According to SevenNet-l3i5 (machine-learned potential), anhydrite (CaSO₄) has a ΔEf of -2.20 eV per atom. In the lab, it shows a formation enthalpy of -1432.7 kJ/mol, or -2.4748 eV/atom (298 K).

At the LAK level, Ga₃AlAg₄O₈ (space group R-3m) (remark: doubtful: it includes the strain energy of another functional's geometry) shows a ΔEf of -1.70 eV per atom.

At the PBEsol level, TaVCa₂O₆ (space group P4/mmm) (remark: doubtful: it includes the strain energy of another functional's geometry) shows a ΔEf of -2.88 eV per atom.

According to r²SCAN, ordered Cs₀.₇₅Rb₀.₂₅H (space group Pm-3m) has a ΔEf of -0.26 eV per atom.

At the LDA+SOC level, a sheet of BiSbTe₃ (space group R3m) (layer number N = 1) (remark: doubtful: it includes the strain energy of another functional's geometry) shows a ΔEf of -0.07 eV per atom.

At the PET-OMAD-S+D3(BJ) (machine-learned potential) level, YScCl6 (space group R3) shows a ΔEf of -2.33 eV per atom.

At the PBE+D3(BJ) level, MoW₃S₆Se₂ (space group Cm) shows a ΔEf of -0.88 eV per atom.

At the PET-OMat-S (machine-learned potential) level, CoFe₄ (space group C2/m) shows a ΔEf of 0.09 eV per atom.

According to optB86b-vdW, CdPbTe₂ (space group R-3m) (remark: doubtful: it includes the strain energy of another functional's geometry) has a ΔEf of -0.33 eV per atom.

According to PBEsol, Pb3Sn2S5 (space group C2/m) has a ΔEf of -0.51 eV per atom.

At the PBE level, SnNiCuAg (space group Pmn2₁) shows a ΔEf of 0.00 eV per atom.

According to SevenNet-0 (machine-learned potential), HfZrSi2 (space group P21/m) has a ΔEf of -0.89 eV per atom.

At the PBEsol level, Pb4SnS2Se3 (space group R-3m) (remark: doubtful: it includes the strain energy of another functional's geometry) shows a ΔEf of -0.52 eV per atom.

At the PBEsol level, a sheet of Hf2Pt2Se7S shows a ΔEf of -0.83 eV per atom.

At the PET-MAD-S 1.6 (machine-learned potential) level, ordered GaP₀.₈Sb₀.₂ (space group Imm2) shows a ΔEf of -0.43 eV per atom.

According to PBE, NiCoHfSi₂ (space group I-4m2) has a ΔEf of -0.74 eV per atom.

At the r²SCAN level, Ta₂RuFePb₄O₁₂ (space group I4/mmm) shows a ΔEf of -1.93 eV per atom.

At the PBE level, CsCl-type CuY shows a ΔEf of -0.25 eV per atom. Experimentally, it has a formation enthalpy of -39 kJ/mol, or -0.2 eV/atom.

At the SevenNet-l3i5 (machine-learned potential) level, TaC (space group F-43m) shows a ΔEf of -0.13 eV per atom. Measurements on TaC (Fm-3m) find a formation enthalpy of -146.5 kJ/mol (298 K).

At the r²SCAN level, 1T-PtSSe (remark: doubtful: it includes the strain energy of another functional's geometry) shows a ΔEf of -0.41 eV per atom.

According to MACE-MPA-0 (machine-learned potential), a sheet of In₂SbBi (space group P4mm) (layer number N = 1) (remark: doubtful: it includes the strain energy of another functional's geometry) has a ΔEf of 0.04 eV per atom.

According to PBEsol, MoRu (space group P-6m2) (remark: doubtful: it includes the strain energy of another functional's geometry) has a ΔEf of 0.08 eV per atom.

According to PBEsol, VTiTa₂C₄ (space group C2/m) has a ΔEf of -0.69 eV per atom.

At the SCAN level, BaSi₂ (space group P6/mmm) (remark: doubtful: it includes the strain energy of another functional's geometry) shows a ΔEf of -0.34 eV per atom. In the lab, BaSi2 (Pnma) shows a formation enthalpy of -36.6 kcal/mol (298 K).